Calculated properties

Task: estimate the MACE-MPA-0 (machine-learned potential) result for Ga3BAs4 (space group P-43m).
Answer: bulk modulus B0 72 GPa

Task: estimate the MACE-MPA-0 (machine-learned potential) result for Si3GeO8 (space group Cmmm).
Answer: bulk modulus B0 261 GPa

Q: What does r²SCAN give for SrO2 (space group I4/mmm)?
A: The bulk modulus B0 is 87 GPa.

Task: estimate the PET-OMAD-S (machine-learned potential) result for Li2TaAsO6 (space group R-3).
Answer: bulk modulus B0 164 GPa

Task: estimate the MACE-MPA-0 (machine-learned potential) result for Ru2SrBaO6 (space group P4/mmm).
Answer: bulk modulus B0 165 GPa

Q: What does PET-MAD-S 1.6 (machine-learned potential) give for CuSbN2 (space group I-42d)?
A: The bulk modulus B0 is 136 GPa.

Task: estimate the MACE-MPA-0 (machine-learned potential) result for Hf3WO8 (space group Pmmm).
Answer: bulk modulus B0 268 GPa

Q: What does PET-OMat-S (machine-learned potential) give for Ta3VO8 (space group Cmmm)?
A: The bulk modulus B0 is 182 GPa.

Task: estimate the MACE-MPA-0 (machine-learned potential) result for Sn2GeS3 (space group P-3m1).
Answer: bulk modulus B0 63 GPa

Q: What does PBE give for SnRb4S4 (space group P-43m)?
A: The bulk modulus B0 is 13 GPa.

Q: What does PBE give for Al4PN3 (space group P-43m)?
A: The bulk modulus B0 is 149 GPa.

Task: estimate the PBEsol result for CV2 (space group P-3m1).
Answer: bulk modulus B0 236 GPa

Q: What does PBEsol give for HZO (space group Cmmm)?
A: The bulk modulus B0 is 220 GPa.

Task: estimate the PBEsol+D3 result for cubic cesium lead bromide (space group Pm-3m).
Answer: bulk modulus B0 26 GPa
Experimentally, CsPbBr3 (Pnma) has a bulk modulus of 15.5 GPa.

Q: What does MACE-MPA-0+D3(BJ) (machine-learned potential) give for Zr2SrPbO6 (space group Pmm2)?
A: The bulk modulus B0 is 138 GPa.

Task: estimate the PBEsol result for Al4PAs3 (space group Amm2).
Answer: bulk modulus B0 76 GPa

Q: What does EAM (force field) give for Ni (space group Fm-3m)?
A: The bulk modulus B0 is 181 GPa.
Measurements on it find a bulk modulus of 186 GPa.

Task: estimate the PBEsol result for L12 PbPt3.
Answer: bulk modulus B0 207 GPa

Task: estimate the PET-OMat-S (machine-learned potential) result for La2FeAlO6 (space group P4/mmm).
Answer: bulk modulus B0 128 GPa

Task: estimate the PBEsol result for zinc-blende ZnS (space group F-43m).
Answer: bulk modulus B0 79 GPa
As measured, it has a bulk modulus of 76.37 GPa (zincblende).

Q: What does MACE-MPA-0 (machine-learned potential) give for CoMgO2 (space group Pmn2_1) (remark: not the ground state)?
A: The bulk modulus B0 is 109 GPa.

Task: estimate the rSCAN result for rock-salt TiN (space group Fm-3m).
Answer: bulk modulus B0 312 GPa
Measurements on TiN (Fm-3m) find a bulk modulus of 318 GPa (rock-salt).

Task: estimate the r²SCAN result for half-Heusler PdYSb (space group F-43m).
Answer: bulk modulus B0 96 GPa

Q: What does rigid-ion Morse (force field) give for Ti2CoMnO6 (space group R3) (remark: not the ground state)?
A: The bulk modulus B0 is 150 GPa.